Calculated properties

FeCoNi2 in I4/mmm, -2.4% biaxial strain in the (001) plane by r2SCAN meta-GGA => cell length a 3.398 Å, c-axis lattice parameter 7.327 Å, density 9.116 g/cm3, avg. NN distance r$_{NN}$ 2.402 Å, shortest Ni–X distance (X in the first shell) 2.402 Å, longest Ni–neighbour distance in the first coordination sphere 2.498 Å
orthorhombic C$_{14}$H$_{8}$N$_{2}$Se$_{3}$ in Pca2$_{1}$ by HSE06+D3 => cell length a 16.20 Å, lattice parameter b 12.69 Å, c-axis lattice parameter 6.582 Å, density 2.165 g/cm3, avg. NN distance r$_{NN}$ 1.243 Å, shortest N–X distance (X in the first shell) 1.322 Å [observed: a = 16.166, b = 12.751, c = 6.638 Å (296 K, diffraction, on the paper's own axes)]